Calculated properties

PET-MAD-S 1.6 (machine-learned potential) gives In3AlN2Sb2 (Cmm2, orthorhombic) a cell volume per atom of 22.0 Å3/atom. r2SCAN meta-GGA predicts that corundum-type Mg4Ta2O9 (P-3c1) (-2.4% biaxial strain in the (11-20) plane) has an average electron effective mass of 1.10 mₑ. PET-OMat-S (machine-learned potential) predicts that Ti3CoPd2Ge3 (Amm2, orthorhombic) has a lowest optical phonon frequency at Γ (imaginary shown as negative) of 61.95 cm^-1. HSE06@PBE predicts that CsPbClI2 (P4/mmm, tetragonal) has a calculated band gap of 1.99 eV. Stillinger-Weber (force field) predicts that Zn6S3SeTe2 (Pmm2, orthorhombic) has a B0 of 88 GPa. MACE-MPA-0 (machine-learned potential) predicts that YSc3AlN5 (I4mm) (remark: without LO-TO splitting) has a maximum zone-center phonon frequency (no LO-TO splitting) of 735 cm^-1. DFT (PBE) gives Hf3Zr2O4N (R3m, rhombohedral) a calculated band gap of 0.00 eV. DFT (PBEsol) predicts that In3GaP3As (Pmm2, orthorhombic) (under biaxial strain of +1.2% in the (001) plane) has a largest In–ligand distance in the first coordination shell of 2.615 Å and a relative change in the (001) interplanar spacing of -1.298 %. rSCAN gives EuGe2-type CaSi2 (remark: doubtful: it includes the strain energy of another functional's geometry) a formation energy of -0.40 eV/atom. Measurements on CaSi2 (R-3m) find a formation enthalpy of -113 kJ/mol (give or take 0.017, at 298 K, from vapour pressures by Knudsen effusion). DFT (PBEsol) gives ordered Si0.5Ge0.5 (R-3m, rhombohedral) (under biaxial strain of +0.75% in the (0001) plane) a unit-cell parameter a of 3.958 Å, a cell length c of 19.20 Å, a ρ of 3.852 g/cm³, a mean NN distance of 2.404 Å, a d_min(Ge–first shell) of 2.409 Å and a largest Ge–ligand distance in the first coordination shell of 2.438 Å. DFT (PBE) gives FePdSb6 (C2/m, monoclinic) a cell volume per atom of 25.2 Å3/atom. DFT (PBE) gives InAlO3 (R32, rhombohedral) (in the InGaO3 lattice) a mean NN distance of 2.037 Å and a mean distance d_avg of the 6 nearest atoms from the Al site of 2.016 Å. DFT (PBEsol) gives SrBaRhO4 (I4mm, tetragonal) (remark: doubtful) a net magnetization of 0.12 Bohr magnetons per atom. DFT (PBEsol) gives ordered Ta0.5Nb0.5W (P2/m, monoclinic) (under biaxial strain of +2% in the (001) plane) a largest W–ligand distance in the first coordination shell of 2.842 Å and a relative change in the (001) interplanar spacing of -1.903 %. GW (G0W0@PBEsol) gives HfZr2TiO8 (Cmm2, orthorhombic) a calculated Eg^dir of 4.344 eV. DFT (PBE) gives wurtzite GaAs (P63mc, hexagonal) (remark: doubtful: differences from other cells or methods may come from unequal k-meshes, smearings or other settings) a G_Hill of 38.85 GPa, a Hill-averaged Young's modulus of 96.25 GPa, a Poisson's ratio νH in the Hill approximation of 0.239, a Vickers hardness (empirical model) of 5.867 GPa, a polycrystalline P-wave velocity of 4.755 km s⁻¹ and a polycrystalline transverse sound velocity of 2.786 km s⁻¹. Experiment gives GaAs (F-43m) a shear modulus of 46.6 GPa, a Young's modulus of 117 GPa, a Poisson's ratio of 0.25, a microindentation hardness of 720 kgf/mm², a longitudinal speed of sound of 5.24 km/s and a transverse speed of sound of 3.35 km/s (300 K).